With HSE06@PBE, we obtain for calcite LuBO3 in R-3c (+2% biaxial strain in the (0001) plane, other dimensions held) a calculated band-gap energy of 6.83 eV.

Calculations on trigonal indium gallium aluminum phosphide (InGaAlP3) in P3m1 with B3LYP yield a calculated band-gap energy of 2.36 eV.

With LDA, we obtain for tetragonal ordered GeZr0.5Ti0.5O3 in P4/mmm a ΔEf of -2.34 eV atom⁻¹.

Calculations on monoclinic gallium aluminum phosphide (Ga5AlP6) in Pm (biaxially strained by +1.5% in the (001) plane) with HSE06@PBE yield a calculated band-gap energy of 2.14 eV.

With LAK, we obtain for cubic perovskite FeBiO3 a calculated band-gap energy of 0.00 eV.

Calculations on tetragonal barium aluminum hafnium oxide (BaAl2HfO6) in P4/mmm (at 7.5 gigapascals) with revPBE (remark: doubtful) yield a hole conductivity effective mass (directional harmonic mean) of 1.803 mₑ.

With MACE-MPA-0 (machine-learned potential), we obtain for trigonal ordered Zr0.5Ti0.5O2 in P-3m1 (remark: doubtful: it includes the strain energy of another functional's geometry) a ΔEf of -3.08 eV atom⁻¹. As measured, ZrTiO4 (alloy, Pbcn) has a formation enthalpy of -2024 kJ/mol (298.15 K, oxide-melt solution calorimetry).

Calculations on trigonal sodium copper bromide (Na2CuBr3) in P-3m1 with r2SCAN+D3(BJ) (remark: doubtful: it includes the strain energy of another functional's geometry) yield a ΔEf of -1.39 eV atom⁻¹.

Calculations on cobalt blue (CoAl2O4) (biaxially strained by +3.6% in the (001) plane) with GGA-PBEsol yield a largest atomic spin magnetic moment of 2.341 μB, an E_strain of 19.24 meV per atom and a mean in-plane stress σ∥ (positive = tensile) of 8.888 GPa. When unstrained CoAl2O4 (spinel, Fd-3m) is measured, the ordered moment is 2.4 μB (powder, for Co, 1.6 K, zero-field 59Co NMR with measured hyperfine coupling).

Calculations on tetragonal zirconium tantalum cobalt silicide (ZrTaCoSi2) in I-4m2 (biaxially strained by -3% in the (001) plane) with GGA-PBE yield a lattice strain Δd/d0 of the (001) planes of 2.727 %.

Calculations on monoclinic ordered In0.4Al0.6Sb0.2As0.8 in Cm with MACE-MPA-0 (machine-learned potential) yield a volume per atom of 26.6 Å³/atom.

Calculations on monoclinic YScB2N4 in Cm with GGA-PBE (remark: doubtful) yield a hole conductivity effective mass (directional harmonic mean) of 1.204 mₑ.